DFT results

DFT-r2SCAN gives chalcopyrite CuInS2 [I-42d] a crystal density of 4.748 g/cm^3, an avg. NN distance rNN of 2.356 Å, a unit-cell edge length a of 5.520 Å, a length of lattice vector c of 11.13 Å and a mean bond length between the S site and its 4 nearest neighbours of 2.400 Å. Measurements on CuInS2 (I-42d) find a density of 4.75 g/cm³ (chalcopyrite) and a = 5.523, c = 11.133 Å (diffraction).
r2SCAN+D3(BJ) gives HCl [I4mm] (at 3 GPa) (remark: doubtful) an atomic volume of 15 Å³/atom. When HCl (Cmc21) at ambient pressure is measured, the volume is 19.77 Å³/atom (diffraction).
rSCAN predicts that HfSi3N4 [P4/mmm] has a theoretical band gap of 0.0 eV.
DFT (LDA) predicts that GeSi2 [Imma] (P = 4.5 GPa) (remark: doubtful: the gap is so narrow that the bands may be inverted) has an electron effective mass m* of 0.28 m_e.
DFT-HSE06 gives FeSbO4 [Cmmm] (+1.2% uniaxial strain parallel to [010]) a theoretical band gap of 3.2 eV.
PBE+D2 predicts that Al4As3P [P-43m] has an atomic volume of 22 Å³/atom.
SevenNet-0 (machine-learned potential) gives SiO2 [I4_1/amd] (biaxially strained by +4.5% in the (100) plane) an atomic volume of 9 Å³/atom. Measurements on unstrained SiO2 (P3121) find a volume of 12.62 Å³/atom (diffraction).
DFT-PBE gives ordered SnGe0.5Si1.5N4 [Pm] (shear strain of +0.75% between the [010] and [100] directions) (remark: doubtful) a harmonic mean of the directional hole effective masses of 1.600 m_e.
PBE+D3 predicts that Zn5SeTe4 [R3m] has a heat of formation of -0.3 eV atom⁻¹.
DFT-r2SCAN gives ZnCd5Te6 [P31m] a harmonic mean of the directional hole effective masses of 0.246 m_e.
WC gives W a D(EF) of 0.435 states/eV per atom.
DFT-PBE predicts that SnO2 [P4_2/nmc] (remark: doubtful) has an avg. NN distance rNN of 2.050 Å.
RPBE predicts that a 2D slab of SnSTe (remark: doubtful) has a vacuum work function of 4.8 eV.
AM05 gives Ni2AlAs [Pmc2_1] an atomic volume of 13 Å³/atom.
WC predicts that ZrNb2WN4 [Cm] has a theoretical band gap of 0.0 eV.
DFT-r2SCAN predicts that TaNbV2O10 [Pm] (+2.4% biaxial strain in the (100) plane, other dimensions held) has an avg. NN distance rNN of 1.783 Å and a distance from V to its farthest first-shell neighbor of 2.149 Å.